formula & symmetry & system & method & remark & result & experiment \\
\hline
cubic CoPdSi & F-43m & - & SCAN & - & DOS near EF (about ±0.2 eV) 0.533 states/eV per atom; mean Fermi speed 5.306 10⁵ m/s & - \\
trigonal InGa3Al2N6 & P3m1 & +2.25% (0001) biaxial strain & PET-OMAD-S (machine-learned potential) & - & E_strain 13.01 meV/atom; average in-plane stress (σxx + σyy)/2 (tensile > 0) 7.604 GPa & - \\
Nb2O5 & I4/mmm & at 2 GPa & r2SCAN & - & lattice parameter a 5.228 Å; density ρ 3.396 g/cm³; mean nearest-neighbour distance 1.899 Å; mean bond length between the Nb site and its 5 nearest neighbours 1.907 Å & Nb2O5 (monoclinic) at ambient pressure: density = 4.6 g/cm³ \\
VZn2Al & P4/mmm & -1% biaxial strain in the (100) plane & PBE & - & softest optical mode frequency at q = 0 (negative if unstable) 163.6 cm^-1 & - \\
LuNiF6 & P42/mcm & - & PBE+U & - & max. atomic spin moment ms 2.350 Bohr magnetons & - \\
tetragonal La2BiAlO6 & P4/mmm & - & WC & doubtful: it includes the strain energy of another functional's geometry & formation enthalpy -2.5 eV/atom & - \\
monoclinic W4SSe7 & Pm & +0.5% (001) biaxial strain & PBE+D3(BJ) & - & orientationally averaged effective hole mass (harmonic average) 0.792 m_0; E_strain 0.681 meV/atom; average in-plane stress (σxx + σyy)/2 (tensile > 0) 1.181 GPa & - \\
tetragonal HgZnAl6 & P4/mmm & -2.4% (110) biaxial strain & WC & - & theoretical Eg 0.0 eV & - \\
cubic Au3Cu & Pm-3m & +1% (001) biaxial strain & PBEsol & doubtful & DOS near EF (about ±0.2 eV) 0.263 states/eV per atom & - \\
cubic Si & Ia-3 & - & optB86b-vdW & - & mean atomic volume 18 Å³/atom & volume = 18.26 Å³/atom (diffraction) \\
GeSnO4 & Cmmm & - & PBE & doubtful & static k value 15 & - \\
SrPbTi2O6 & Pmm2 & - & PBE & doubtful & average electron effective mass 0.66 m_0 & - \\
Na2FBr & Pmmn & -2.4% biaxial strain in the (100) plane & PBE & - & E_strain 4.588 meV/atom; average in-plane stress (σxx + σyy)/2 (tensile > 0) -1.436 GPa & - \\
trigonal CdHgS2 & P3m1 & +2% uniaxial strain parallel to [11-20] & LDA & - & E_strain 1.378 meV/atom; uniaxial stress σ (positive in tension) 0.917 GPa & - \\
CrMoO6 & P21/m & -2.25% biaxial strain in the (001) plane & AM05 & doubtful & orientationally averaged effective hole mass (harmonic average) 1.666 m_0 & - \\
monoclinic HfWTi2C4 & C2/m & - & PBE & - & lattice parameter a 10.34 Å; lattice constant b 3.128 Å; c 5.421 Å; density ρ 9.745 g/cm³; mean nearest-neighbour distance 2.182 Å; β (conventional cell) 100.2 deg & - \\
tetragonal Sc2TiAlO6 & P4/mmm & - & MACE-MPA-0 (machine-learned potential) & without LO-TO splitting & top zone-centre optical mode 734 cm^-1 & - \\
cubic LiGa2 & Fm-3m & - & RPBE & - & DOS near EF (about ±0.2 eV) 0.408 states/eV per atom; mean Fermi speed 11.35 10⁵ m/s; arithmetic mean of the Voigt and Reuss shear moduli 4.93 GPa; modulus of elasticity (Hill average) 14.03 GPa; C11 36.29 GPa; C12 28.17 GPa & - \\
cubic LiPtInGa & F-43m & - & PBEsol & - & density ρ 10.14 g/cm³; mean nearest-neighbour distance 2.740 Å; lattice parameter a 6.327 Å; mean bond length between the In site and its 8 nearest neighbours 2.740 Å & - \\
orthorhombic MoVC2 & Pmma & - & PBEsol & - & theoretical Eg 0.0 eV & - \\
Cd3Zn3S5Se & Cm & - & PBEsol & - & d_min(Se–first shell) 2.444 Å; distance from Se to its farthest first-shell neighbor 2.592 Å & - \\
monoclinic Zr4TiN5 & C2/m & +3% (001) biaxial strain & PBE & - & mean atomic volume 12 Å³/atom & - \\
orthorhombic NbMnIrNi & Pmm2 & +1% uniaxial strain parallel to [100] & PBEsol & - & distance from Mn to its farthest first-shell neighbor 2.757 Å; average lateral strain -0.234 % & - \\
MoSTe & R3m & -2.4% biaxial strain in the (0001) plane & optB88-vdW & without LO-TO splitting & top zone-centre optical mode 406 cm^-1 & - \\
orthorhombic Zn7HgSe6Te2 & Amm2 & - & PBE+D3 & doubtful: the cell isn't fully relaxed & mean atomic volume 25 Å³/atom & - \\
CLYC (Cs2LiYCl6) & - & - & WC & doubtful & orientationally averaged effective hole mass (harmonic average) 1.436 m_0 & - \\
In2O3 & C2/m & - & SevenNet-l3i5 (machine-learned potential) & - & mean atomic volume 14 Å³/atom & In2O3 (R-3c): volume = 12.61 Å³/atom (diffraction) \\
CsMgF3 & Pm-3m & - & GW (G0W0 from PBE) & - & theoretical minimum direct energy gap 10.54 eV & - \\
CrTiNbN3 & P3m1 & -1% biaxial strain in the (0001) plane & PBEsol & - & lattice parameter a 2.974 Å; c 7.299 Å; density ρ 6.971 g/cm³; mean nearest-neighbour distance 2.079 Å; d_min(N–first shell) 2.043 Å; distance from N to its farthest first-shell neighbor 2.185 Å & - \\
rhombohedral HfSi2N4 & R3m & - & PBEsol & - & average electron effective mass 0.45 m_0 & - \\
trigonal Al3PAsSb & P3m1 & using the Ga3PAsSb cell parameters & HSE06 & - & theoretical minimum direct energy gap 1.282 eV & - \\
TiHfCN & R3m & - & PBEsol & - & DOS near EF (about ±0.2 eV) 0.297 states/eV per atom; mean Fermi speed 6.706 10⁵ m/s & - \\